Simulation summary

PET-OMAD-S (machine-learned potential) gives In4Ga4Sb3AsBi4 (No. 160) a Voigt–Reuss–Hill shear modulus of 17.58 GPa, an E_VRH of 46.08 GPa, an elastic stiffness c11 of 65.78 GPa, an elastic stiffness c12 of 28.49 GPa, an elastic stiffness c13 of 25.40 GPa and an elastic stiffness c33 of 75.98 GPa.
DFT-r2SCAN gives a 2D sheet of PbBrI (No. 160) (3-layer-thick film) (remark: doubtful) a conduction band minimum below the vacuum level of 4.3 eV.
DFT-PBEsol predicts that CsRbSBr3I3 (No. 160) (remark: doubtful) has an ε_∞ (isotropic average) of 6.411 and an orientationally averaged refractive index in the long-wavelength limit of 2.532.
In experiments on bulk Cs2O (R-3m), the smallest direct gap is 2.2 eV (powder, 4.2 K, optical absorption). PBE0@PBE gives the (11-20) surface of Cs2O (R-3m) (12.8 Å film) a calculated lowest direct band-gap energy E_dir of 2.582 eV.
r2SCAN+rVV10 predicts that a 2D sheet of vanadium tin sulfide VSn2S6 (No. 12) (1-layer) has a net spin moment of 0.1 μ_B/atom.
AM05 predicts that a neutral Al antisite on the Sb site (Al_Sb) in InAlPSb (No. 160) (28-atom supercell) has a density of states within about 0.4 eV of the Fermi energy of 0.327 states/eV per atom.
DFT-PBE gives the Fe-Co-Pd compound Fe2CoPd (No. 123) a density of states within about 0.2 eV of the Fermi energy of 0.670 states/eV per atom, a Fermi velocity averaged over the Fermi surface of 3.405 10⁵ m/s, a spin polarisation of the electronic states near the Fermi level of -57.36 %, a largest local magnetic moment (spin contribution) of 2.938 μB, a Voigt–Reuss–Hill shear modulus of 71.50 GPa and an E_VRH of 188.0 GPa.
DFT-PBEsol predicts that a (001) slab of manganese aluminum germanide MnAlGe (approximately 12 Å thick, with In on the outermost Al sites) has a workfunction of 4.6 eV.
MACE-MPA-0 (machine-learned potential) predicts that the hafnium zirconium arsenide HfZrAs4 (No. 31) has a ΔH_f of -0.8 eV atom⁻¹.
PBE+D3(BJ) gives a neutral Nb vacancy (site 2 of 2) in Nb2WMoSe8 (Pmm2) (24-atom cell, from the pure elements) a formation enthalpy of 5.2 eV.
DFT-PBE predicts that a N-for-O substitution (N_O) (site 2 of 4) in vanadium oxide V2O5 (No. 62) (1 in every 20 substituted) has a M_tot per cell of 1.003 μB and a largest local magnetic moment (spin contribution) of 0.465 μB.
MACE-MPA-0 (machine-learned potential) predicts that the Nb-Co-Al compound NbCo2Al (No. 123) has a ΔH_f of -0.4 eV atom⁻¹.
Measurements on GaS (P63/mmc) find an ionisation energy of 6.5 eV (ultraviolet photoemission in ultrahigh vacuum). r2SCAN+D3(BJ) gives a 2D sheet of gallium sulfide GaS (No. 186) (2-layer-thick film) an ionization potential (IP) of 6.2 eV.
DFT-PBEsol predicts that a F-for-O substitution (F_O) (next to 3 Sn) in zinc tin oxide Zn2Sn3O8 (No. 186) (1 in every 16 substituted) has a calculated width of the largest electronic gap close to E_F of 1.092 eV and a calculated energy separation between the highest filled and lowest empty states of 0.000 eV.
MACE-MPA-0 (machine-learned potential) predicts that neutral O at an interstitial site (O_i) in C15 HfZn2 (Zn-rich environment, 24 atoms per supercell) has a formation enthalpy of -3.1 eV.
DFT-PBEsol gives the (100) surface of Ag5Cl3Br2 (Immm) (7.8 Å film) a surface energy per unit area of 0.3 J m-2.